formula, space group, case, measured, functional, remark, result
Co2MoVAs4, P-6m2, -, -, LDA, -, volume 14 Å³/atom
Y6ScAlN8, P2/m, -, -, GGA-PBE, -, calculated band gap 0.2 eV
ordered Zn0.5Hg0.5Te, P4/mmm, -, -, GGA-PBEsol, -, density of states within about 0.2 eV of the Fermi level 0.445 states/eV per atom; mean Fermi velocity 7.845 10⁵ m/s
TiBiFe2O6, R3, -2.25% uniaxial strain along [0001], -, r²SCAN, not the ground state, calculated band gap 0.0 eV
LuNi5, P6/mmm, -, -, revPBE, -, density of states within about 0.2 eV of the Fermi level 1.015 states/eV per atom; spin polarisation near the Fermi level -19.59 %; largest spin moment on one atom 0.337 μB
ordered CdS0.75Se0.25, C2/m, "-1.5% biaxial strain in the (001) plane, other dimensions held", -, r²SCAN, doubtful, energy relative to the unstrained cell 6.411 meV/atom
K2CuSbCl6, Fm-3m, -, -, GGA-PBEsol, -, calculated band gap 0.5 eV
SrYV3O7, Cmm2, -, -, r²SCAN, -, magnetic moment 0.0 μB/atom
cubic hafnium dioxide, Fm-3m, -, HfO2 (amorphous): band gap 5.7 eV (electron energy loss spectroscopy), AM05, -, calculated band gap 3.8 eV
Hf3ZrCN3, Pm, -, -, PET-OMAD-S (machine-learned potential), -, shear modulus (Hill average) 144.6 GPa; Young's modulus (Hill average) 357.8 GPa
PbGe3, P-4m2, -, -, GGA-PBEsol, without LO-TO splitting, highest zone-center phonon 237 cm-1
ordered Ge0.25Si0.75O2, C2, -1.5% uniaxial strain along [010], -, GGA-PBEsol, -, longest distance from Ge to its first shell of neighbours 1.743 Å; mean transverse strain 0.039 %
α-trisilicon tetranitride, -, -2% biaxial strain in the (0001) plane, "unstrained Si3N4 (P31c): optical gap 5.6 eV (powder, diffuse reflectance edge)", HSE06@PBE, -, calculated smallest direct gap 6.535 eV
TiMoSe2Te2, P3m1, -, -, GGA-PBEsol, doubtful: it includes the strain energy of another functional's geometry, formation energy -0.6 eV/atom
MgZnGa4O8, F-43m, -, -, MACE-MPA-0 (machine-learned potential), -, volume 11 Å³/atom
ScCd3Ag4, Im-3m, -, -, PET-MAD-S 1.6 (machine-learned potential), -, formation energy -0.1 eV/atom